Calculated properties

CaCu10Zn2 in Fmmm / DFT (r2SCAN) / bulk modulus B0 117 GPa
Sr2IrGa in Amm2 / G0W0@r²SCAN / G0W0 electron lifetime at 2 eV 4.1 fs / G0W0 electron inelastic mean free path at 2 eV 1.3 nm / G0W0 electron inelastic mean free path at 5 eV 0.5 nm / G0W0 quasiparticle lifetime of holes 2 eV below the Fermi level 4.7 fs / inelastic mean free path (IMFP) of 2 eV holes from G₀W₀ 0.8 nm
RbPrO2 in R-3m / r²SCANh / calculated density 5.58 g/cm^3 / ΔE vs. competing phases -107 meV atom⁻¹
Ba5V3O13 in P63/m / r²SCAN, with HSE06's ε∞ / static dielectric constant 10.4
Cd4BeTe5 in Imm2 / r²SCAN+rVV10 / calculated density 5.72 g/cm^3 / ΔE vs. competing phases 25 meV atom⁻¹ / cohesive energy (E_coh) 2.65 eV/atom
Fe5Ni4 in I4/mmm / DFT (r2SCAN) / shear modulus 72 GPa / elastic modulus (E) 193 GPa
LiHfSe2 in P-3m1 / DFT (r2SCAN) / magnetic moment per atom 0.00 μB per atom
TlSrCl3 in Cmcm / hybrid DFT (HSE06) / HSE06 conduction-band complexity factor 0.9 / HSE06 electron effective mass along the lightest direction 0.611 m_e / me* (HSE06, heaviest direction) 0.70 m_e / minimum same-k energy spacing from the lowest conduction band to the next near the conduction band minimum in HSE06 0.58 eV / assured electron complexity factor (HSE06) 0.9 / assured electron density-of-states effective mass (HSE06) 0.62 m_e
chalcopyrite silver aluminium telluride / r²SCAN+rVV10 / volume 30.2 Å³/atom [experiment: volume = 29.31 Å³/atom (diffraction)]
Ba2AlGe2 in Ibam, (130) surface plane / DFT (r2SCAN) / vacuum work function 2.30 eV
SrAl2As2O7 in R32 / DFT (r2SCAN) / shear modulus 28 GPa / elastic modulus (E) 73 GPa
NbMnCo4 in F-43m, (331) surface plane / DFT (r2SCAN) / surface formation energy 2.67 J m-2
YIn3S6 in P21/m / DD-r²SCANH with spin-orbit coupling / Eg^dir − Eg (DD-r2SCANH) 0.19 eV
NbMo3 in Fm-3m, (211) surface plane / r²SCAN+rVV10 / vacuum work function 4.03 eV
211 MAX phase Hf2AlC / DFT (LDA) / bulk modulus B0 150 GPa
MgZnPtO4 in P4122 / DFT (r2SCAN) / magnetic moment per atom 0.00 μB per atom